- TiVO4 (#11), uniaxial [010] strain of -1%: DFT (PBEsol) maximum atom-resolved spin moment 0.649 μB, E_strained − E_unstrained 0.426 meV atom⁻¹, σ (uniaxial, tension positive) -0.732 GPa
- CdCrF4 (I4/mcm): DFT (PBE) maximum atom-resolved spin moment 3.650 μB
- GaFeO3 (#148): DFT (PBEsol) maximum atom-resolved spin moment 3.957 μB; vs experimental value: GaFeO3 (Pna21): ordered moment = 3.9 μB (for Fe, Fe1 site)
- BaPbCrNbO6 (F-43m): DFT (r2SCAN) maximum atom-resolved spin moment 2.749 μB
- Ca2NiB6O12 (#148): PBE+U maximum atom-resolved spin moment 1.810 μB
- manganese gallium nitride (#221), ferromagnetic: hybrid DFT (HSE06) maximum atom-resolved spin moment 3.173 μB; vs experimental value: Mn3GaN (cubic, Pm-3m): ordered moment = 2.34 μB (for Mn, 4.2 K)
- SrPbV2O6 (#38): DFT (r2SCAN) maximum atom-resolved spin moment 0.960 μB
- Co5SbO8 (#166): DFT (r2SCAN) maximum atom-resolved spin moment 2.680 μB
- YFe7Co3 (#167): DFT (PBE) maximum atom-resolved spin moment 2.640 μB
- LuNi4P2 (P42/mnm): DFT (PBE) maximum atom-resolved spin moment 0.000 μB
- CrAlO2Cl2 (Pmm2), +3% uniaxial strain along [010], other dimensions held: rev-vdW-DF2 maximum atom-resolved spin moment 2.819 μB, E_strained − E_unstrained 8.547 meV atom⁻¹, σ (uniaxial, tension positive) 5.964 GPa
- SrNi2O4 (Pnma): DFT (r2SCAN) maximum atom-resolved spin moment 1.110 μB